Computed values

PET-OMat-S (machine-learned potential) run on NiAs-type MoN, at 7.5 GPa (remark: without LO-TO splitting) finished: top optical phonon = 581 cm-1
PBE run on ScBN2 in P3m1 finished: energy of formation = -0.7 eV/atom
GLLB-SC run on K2NiF4-type ZrSr2O4, ε_biax = -4.5% in the (001) plane, all other strains zero (remark: doubtful) finished: mean electron mass = 0.57 m_e
PBEsol run on CsO3Cl in P2_1/m finished: energy of formation = -0.9 eV/atom; vs expt.: CsO3Cl (R3m): formation enthalpy -411.7 kJ/mol (298.15 K, National Bureau of Standards evaluation of thermochemical measurements)
r²SCAN run on Ru3ThSi2 in P6/mmm, ε_biax = +3% in the (11-20) plane finished: strain normal to the (11-20) plane = -2.473 %
PET-OMat-S+D3(BJ) (machine-learned potential) run on HfSSe in P-3m1 finished: shear modulus (Hill average) = 28.60 GPa, Young's modulus (Hill average) = 69.68 GPa, elastic constant C11 = 126.1 GPa, elastic constant C12 = 26.58 GPa, elastic constant C13 = 12.49 GPa, elastic constant C33 = 52.53 GPa
PET-OMAD-S (machine-learned potential) run on Cu3Cd3P4 in P-42m, at 4 GPa finished: volume = 18 Å³/atom
rigid-ion Morse (force field) run on cubic TiBaO3 in Pm-3m, [110] axis strained by +1%, remaining dimensions unchanged (remark: without LO-TO splitting) finished: top optical phonon = 640 cm-1; vs expt.: unstrained TiBaO3 (tetragonal perovskite, P4mm): highest zone-centre phonon 520 cm⁻¹ (powder, 300 K, Raman spectroscopy)
PBE run on GaSb2P3 in I-4m2 finished: density = 4.337 g/cm³, mean distance to the nearest neighbour = 2.538 Å, lattice constant a = 3.890 Å, lattice constant c = 20.56 Å, mean distance from the Sb site to its 4 nearest neighbours = 2.705 Å
r²SCAN run on Zn2SSe in P-4m2 finished: energy relative to the P3m1 structure = -6.03 meV/atom
PBE run on AlInO3 in R32, ε_biax = -1.5% in the (11-20) plane finished: volume = 11 Å³/atom
PBEsol run on MnCdTe2 in Cm, ε_biax = -1.5% in the (001) plane finished: largest spin moment on one atom = 4.091 μB, energy relative to the unstrained cell = 2.941 meV/atom, mean in-plane stress, positive in tension = -0.982 GPa
SevenNet-l3i5 (machine-learned potential) run on MgGeO3 in R32, ε_biax = +1.2% in the (0001) plane finished: energy relative to the unstrained cell = 3.316 meV/atom, mean in-plane stress, positive in tension = 4.339 GPa
r²SCAN run on NiZrHf2Si4 in Pm finished: lattice constant a = 5.107 Å, lattice constant b = 3.753 Å, lattice constant c = 6.891 Å, density = 7.906 g/cm³, mean distance to the nearest neighbour = 2.475 Å, β of the conventional cell = 100.0 °
rev-vdW-DF2 run on Mo2S3Se in P3m1, same cell size and shape as Nb2S3Se finished: mean distance to the nearest neighbour = 2.471 Å, mean distance from the Mo site to its 6 nearest neighbours = 2.480 Å
r²SCAN run on InGaBi2 in R-3m finished: volume = 28 Å³/atom
LDA run on sinoite (Si2N2O) finished: longest distance from Si to its first shell of neighbours = 1.726 Å
PBE run on Ni2Fe3 in C2/m, uniaxial strain ε = -0.75% along [001] finished: net moment = 1.8 μB/atom; vs expt.: unstrained Fe0.6Ni0.4 (alloy, Fm-3m): saturation moment per atom 1.78 μB (magnetisation)
HSE06@PBE run on BaSrZr2O6 in P4/mmm, +0.75% biaxial strain in the (001) plane finished: computed smallest direct gap = 5.386 eV
PBEsol run on CuNi in Pm-3m (remark: doubtful) finished: density of states within about 0.2 eV of the Fermi level = 1.215 states/eV per atom, spin polarisation near the Fermi level = -45.83 %
HSE06 run on InScN2 in P3m1, same cell size and shape as ScGaN2 finished: computed smallest direct gap = 2.993 eV
HSE06@PBE run on Ca2SbPO6 in Fm-3m, at 8 GPa finished: computed smallest direct gap = 4.166 eV
HSE06@PBE run on Ta2SrBa3O9 in P-3m1 finished: computed smallest direct gap = 5.390 eV
PBEsol run on NiPd2IrGe4 in Pm finished: energy of formation = -0.4 eV/atom
PBE+D4+U run on AlCuBr4 in Cmmm finished: mean electron mass = 0.28 m_e
PBE+D3(BJ) run on Mo2WZrS8 in Pmm2, [100] axis strained by +2%, remaining dimensions unchanged finished: mean distance to the nearest neighbour = 2.429 Å, shortest distance from S to its first shell of neighbours = 2.415 Å, longest distance from S to its first shell of neighbours = 2.562 Å
PBE run on Ga5In2As7 in P1, ε_biax = -1.2% in the (100) plane (remark: doubtful: it relaxed to a cell whose proportions differ from the given one's by over 8%) finished: computed band gap = 0.0 eV
r²SCAN run on anti-La2O3-type Mg3Sb2 (remark: without LO-TO splitting) finished: top optical phonon = 251 cm-1
SCAN run on ZnMgO2 in R-3m (remark: doubtful: it includes the strain energy of another functional's geometry) finished: energy of formation = -2.3 eV/atom
LAK run on ZrNb2N3 in P2/m finished: density of states within about 0.4 eV of the Fermi level = 0.414 states/eV per atom
GW (G₀W₀@PBE) run on AgNO2 in Imm2, uniaxial strain ε = +1.2% along [100] finished: computed smallest direct gap = 3.600 eV
LDA run on Mg5S4Se in R3m finished: mean electron mass = 0.23 m_e